DFT results

crystal  symmetry  system  theory  remark  highest Γ-point phonon frequency [cm-1]  measured
InBAs2  P-4m2  -  PET-OMAD-S (machine-learned potential)  without LO-TO splitting  566  -
Pb2ZrTiO6  P4mm  -  PBE  without LO-TO splitting  741  -
Pb2SnTiO6  Pmm2  -  PBEsol  without LO-TO splitting  719  -
calcite-type FeBO3  -  -  PBEsol  not the ground state; without LO-TO splitting  1183  -
zinc-blende InP  F-43m  ε_biax = -1% in the (001) plane  PET-OMat-S (machine-learned potential)  without LO-TO splitting  289  unstrained InP (zinc blende, F-43m): highest zone-centre phonon 305 cm⁻¹ (single crystal, 300 K, Raman scattering)
α-quartz SiO2  P3221  +2% biaxial strain in the (0001) plane  PET-OMAD-S+D3(BJ) (machine-learned potential)  without LO-TO splitting  1122  unstrained SiO2 (P3221): highest zone-centre phonon 1157 cm⁻¹ (1.5 K, infrared reflectivity fit)
NaTaO3  R3c  -  MACE-MPA-0 (machine-learned potential)  without LO-TO splitting  929  -
PbGeSi4N8  I-4  -  GFN1-xTB (tight binding)  without LO-TO splitting  870  -
SiGe  R3m  ε_biax = +0.5% in the (0001) plane  PBE  without LO-TO splitting  443  Si0.5Ge0.5 (diamond-type random alloy, Fd-3m): highest zone-centre phonon 490 cm⁻¹ (film, 300 K, Raman scattering)
cubic WO3  -  -  SevenNet-0 (machine-learned potential)  without LO-TO splitting  593  -
GaAl2As2Bi  P3m1  -  PET-OMAD-S (machine-learned potential)  without LO-TO splitting  345  -
PdCu2AuSn2  I4mm  -  PET-OMat-S (machine-learned potential)  without LO-TO splitting  182  -
RbPF6  R-3  -  SevenNet-l3i5 (machine-learned potential)  without LO-TO splitting  776  -
ScAlN2  C2/m  -  PBE  without LO-TO splitting  690  -
Ba2InVO6  P4/mmm  -  PET-MAD-S 1.6 (machine-learned potential)  without LO-TO splitting  729  -
TiCuAl2  R3m  -  PET-OMat-S (machine-learned potential)  without LO-TO splitting  334  -